DFT results

platinum nickel silicide Pt3Ni5Si4 (P3m1, #156), +2.25% biaxial strain parallel to (10-10)
functional: DFT (PBEsol)
volume: 12.6 A^3/atom

MoOS (P4/nmm)
functional: DFT-LDA
volume: 13.2 A^3/atom

Sn2Mo2S3Te5 (Pm, #6)
functional: PBE+D3(BJ)
volume: 24.7 A^3/atom

HgSO4 (Pmn21)
functional: DFT (PBEsol)
volume: 12.9 A^3/atom
observed: volume 12.65 Å³/atom (diffraction)

indium aluminum nitride In3AlN4 (Cm, #8), -0.75% biaxial strain parallel to (001)
functional: TPSS
volume: 14.4 A^3/atom

tantalum niobium vanadium nitride Ta3Nb4VN8 (Cm, #8), -1.2% biaxial strain parallel to (001)
functional: SevenNet-l3i5 (machine-learned potential)
volume: 10.6 A^3/atom

CdMnTi2O6 (R3)
functional: RPBE
volume: 11.9 A^3/atom

cobalt chromium oxide Co2CrO5 (Cmcm, #63)
functional: PBE+U
volume: 10.2 A^3/atom

lead tin selenide Pb3SnSe4 (Cmmm, #65)
functional: r2SCAN meta-GGA
volume: 28.9 A^3/atom

C15 YIr2 (Fd-3m, #227)
functional: r2SCAN meta-GGA
volume: 17.9 A^3/atom
observed: volume 17.75 Å³/atom (diffraction)

half-Heusler TiCoSb, -2% biaxial strain parallel to (111)
functional: revPBE
volume: 16.9 A^3/atom

Pd2Co2GeSi (P-6m2)
functional: MACE-MPA-0 (machine-learned potential)
remark: not the ground state
volume: 13.1 A^3/atom

BiGaAl2Sb4 (P-4m2)
functional: DFT (PBE)
volume: 33.4 A^3/atom

zinc chloride ZnCl2 (Pnnm, #58)
functional: DFT-LDA
volume: 19.1 A^3/atom
observed: ZnCl2 (P21/c): volume 25.10 Å³/atom (diffraction)

GeSc2Se2Te2 (R3m), at 2 GPa
functional: DFT-LDA
volume: 24.8 A^3/atom

cubic perovskite LaScO3 (Pm-3m)
functional: DFT-LDA
volume: 12.8 A^3/atom
observed: LaScO3 (Pnma): volume 13.31 Å³/atom (diffraction)